- Ca1 Li1 Sb1 (P4/nmm), under biaxial strain of +3% in the (001) plane: GW (G0W0@PBE) calculated Eg 1.8 eV
- zinc blende mercuric sulfide: PET-MAD-S 1.6+D3(BJ) (machine-learned potential) B0 57 GPa [observed: HgS (cinnabar, P3121): bulk modulus = 19.4 GPa (powder, compressibility data)]
- Mg2 O6 V1 Y1 (Cc): PBE0 calculated smallest valence-to-conduction band gap at the same k-point 4.370 eV
- wurtzite gallium(III) arsenide (P6₃mc), +3.6% uniaxial deformation along [112̄0]: DFT-PBE lowest zone-center optical phonon frequency (negative if imaginary) 54.03 cm⁻¹